DFT results

crystal & symmetry & case & functional & remark & calculated band gap [eV] & lab value \\
\hline
RhPd & P3m1 & - & HSE06 hybrid DFT & - & 0.0 & - \\
In4GaAs2Sb3 & I-4m2 & (100) surface, 6.7 Å film & HSE06 hybrid DFT & - & 0.5 & - \\
MgCd$_3$Se$_3$Te(11$\bar{2}$0) & P3m1, trigonal & 10.9 Å thick film & HISS & - & 2.5 & - \\
In2Al2PSb3 & Cm & (010) surface, 10.9 Å film & DFT (PBEsol) & - & 0.6 & - \\
SnAs & - & (10-10) film, about 10 Å thick & DFT (PBEsol) & - & 0.0 & - \\
MgInBi & F-43m & - & HSE06 hybrid DFT & doubtful: the gap is so narrow that the bands may be crossed or inverted & 0.0 & - \\
intermetallic TiW$_2$Al$_9$ & Fmmm, orthorhombic & - & HSE06 hybrid DFT & - & 0.0 & - \\
Ag2SO3 & P21/c & (001) surface, 4.7 Å film & HSE06 hybrid DFT & - & 3.6 & bulk Ag2SO3 (P21/c): optical gap 3.31 eV (powder, UV-vis diffuse reflectance) \\
strontium silver germanide (Sr$_2$Ag$_2$Ge) & - & (010)-cut slab, film thickness ~12 Å, plane indexed on the ordered lattice, Zn replacing the outermost Ag atoms & DFT (PBEsol) & - & 0.0 & - \\
Hf$_2$Zr$_5$TiC$_4$N$_4$ & C2/m, monoclinic & - & HISS & - & 0.0 & - \\
hafnium zinc carbide (Hf$_2$ZnC) & - & (10$\bar{1}$0)-cut slab, film thickness ~8 Å, plane indexed on the ordered lattice, In replacing the outermost Zn atoms & DFT (PBEsol) & - & 0.0 & - \\
intermetallic CaAuGa & - & (100)-cut slab, film thickness ~8 Å, plane indexed on the ordered lattice, Y replacing the outermost Ca atoms & HSE06 hybrid DFT & - & 0.0 & - \\
palladium bromide (PdBr$_3$) & C2/m, monoclinic & atomically thin sheet, thickness of 3 layers & HSE06+D3(BJ) & - & 0.0 & - \\
MoRh2Ni & Amm2 & - & DFT (PBEsol) & - & 0.0 & - \\
cadmium tin oxide (CdSnO$_3$) & P2$_1$/m, monoclinic & (010) face, 11.4 Å thick film & SCAN & - & 1.1 & bulk CdSnO3 (perovskite): band gap 3.0 eV \\
intermetallic Ti$_3$MoRh$_2$(10$\bar{1}$0) & P$\bar{3}$m1, trigonal & 11.3 Å thick film & HSE06 hybrid DFT & - & 0.0 & - \\
intermetallic ZrPdIn$_2$(110) & Cmcm, orthorhombic & 8.1 Å thick film & WC & - & 0.0 & - \\
barium nickel zinc arsenide (BaNiZnAs$_2$) & I$\bar{4}$m2, tetragonal & (100) face, 4.1 Å thick film & r2SCAN meta-GGA & - & 0.0 & - \\
MoSSe & R3m, rhombohedral & - & rVV10 & - & 0.6 & MoSSe (P3m1): optical gap 1.68 eV (film, 1 layer, photoluminescence) \\
intermetallic Hf$_4$MoPd$_3$(110) & P4/mmm, tetragonal & 6.9 Å thick film & HSE06 hybrid DFT & - & 0.0 & - \\
intermetallic Ti$_2$AgAl$_3$(11$\bar{2}$0) & P3m1, trigonal & 4.4 Å thick film & HSE12s & - & 0.0 & - \\
intermetallic Y$_2$MnGa$_3$(10$\bar{1}$0) & P6$_3$/mmc, hexagonal & 14.3 Å thick film & optB88-vdW & - & 0.0 & - \\
CdSbP(100) & C2, monoclinic & 4.4 Å thick film & MS0 & - & 1.2 & - \\
Fe2PdAl2B2 & Cmmm & (100) surface, 7.2 Å film & HSE06 hybrid DFT & - & 0.0 & - \\
intermetallic Pd$_3$Zn$_2$Al$_2$ & R$\bar{3}$m, rhombohedral & - & r2SCAN+rVV10 & - & 0.0 & - \\
TaSnPt2Se8 & Pm & - & HSE06+D3(BJ) & - & 0.0 & - \\
ruthenium iridium oxide (RuIrO$_4$) & I4$_1$md, tetragonal & (110) face, 6.7 Å thick film & DFT (PBEsol) & - & 0.0 & - \\
hafnium aluminum nitride (Hf$_6$AlN) & R$\bar{3}$, rhombohedral & - & r2SCAN meta-GGA & - & 0.0 & - \\
NaLiPdZnO4 & P2/m & - & DFT (PBEsol) & - & 0.0 & - \\
AcZnAsO & P4/nmm & (101) surface, 7.6 Å film & HSE06 hybrid DFT & - & 1.5 & - \\
silver telluride (Ag$_3$Te$_2$) & P$\bar{4}$2$_1$m, tetragonal & (101) face, 8.3 Å thick film & DFT-LDA & - & 0.0 & - \\
Mg3La3PdIn2 & - & (10-10) film, about 13 Å thick (on the ordered crystal's own axes), with Al for the outermost In & HSE06 hybrid DFT & - & 0.0 & - \\